CaBa (R-3m) by DFT-r2SCAN -> lattice constant a 4.186 Å, lattice constant c 20.92 Å, density 2.784 g/cm³, mean distance to the nearest neighbour 4.186 Å
GeSi2 (I41/amd), at 1.5 GPa by DFT-r2SCAN -> lattice constant a 3.876 Å, lattice constant c 16.42 Å, density 3.470 g/cm³, mean distance to the nearest neighbour 2.360 Å, shortest distance from Ge to its first shell of neighbours 2.384 Å, longest distance from Ge to its first shell of neighbours 2.384 Å
Al3Rh2Mn (P4/mmm), (001) in-plane biaxial strain of +1.5% by DFT-r2SCAN -> lattice constant a 2.968 Å, lattice constant c 9.211 Å, density 6.994 g/cm³, mean distance to the nearest neighbour 2.591 Å, shortest distance from Mn to its first shell of neighbours 2.636 Å, longest distance from Mn to its first shell of neighbours 2.636 Å
CuYOSe (P4/nmm), under an applied pressure of 5 GPa by DFT-r2SCAN -> lattice constant a 3.825 Å, lattice constant c 8.510 Å, density 6.599 g/cm³, mean distance to the nearest neighbour 2.343 Å, shortest distance from O to its first shell of neighbours 2.216 Å, longest distance from O to its first shell of neighbours 2.216 Å; vs experimental value: CuYOSe (P4/nmm) at ambient pressure: a = 3.881, c = 8.743 Å
Fe3WSi2 (P4/mmm) by DFT-r2SCAN -> lattice constant a 2.717 Å, lattice constant c 8.974 Å, density 10.21 g/cm³, mean distance to the nearest neighbour 2.383 Å, shortest distance from Fe to its first shell of neighbours 2.326 Å, longest distance from Fe to its first shell of neighbours 2.717 Å
Cu2ZnZrSe4 (I-42m) by DFT-r2SCAN -> lattice constant a 5.741 Å, lattice constant c 11.21 Å, density 5.392 g/cm³, mean distance to the nearest neighbour 2.446 Å, shortest distance from Zr to its first shell of neighbours 2.560 Å, longest distance from Zr to its first shell of neighbours 2.560 Å
CsCl-type CoTi by DFT-r2SCAN -> lattice constant a 2.988 Å, density 6.645 g/cm³, mean distance to the nearest neighbour 2.588 Å, mean distance from Ti to its 8 nearest neighbours 2.588 Å; vs experimental value: a = 2.994 Å (bcc, 298 K)
D03 Fe3Ge by DFT-r2SCAN -> lattice constant a 5.752 Å, density 8.382 g/cm³, mean distance to the nearest neighbour 2.491 Å, shortest distance from Fe to its first shell of neighbours 2.491 Å, longest distance from Fe to its first shell of neighbours 2.491 Å; vs experimental value: Fe3Ge (Fm-3m): a = 5.77 Å (nanostructure, HAADF-STEM)